Simulation summary

hcp Co (P63/mmc) by rev-vdW-DF2 -> volume 10.7 Å³/atom [measured: volume = 11.08 Å³/atom (diffraction)]
Mo (Im-3m) by RPBE -> volume 16.0 Å³/atom [measured: volume = 15.57 Å³/atom (diffraction)]